Calculated properties

| Compound | Space group | expt. | Method | Result |
|---|---|---|---|---|
| ZnPtF₆ | #148 | volume 12.37 Å³/atom (diffraction) | hybrid DFT (HSE06) | volume 13 Å³ per atom |
| MoSbF6 | R-3 | - | hybrid DFT (HSE06) | theoretical band gap 3.5 eV |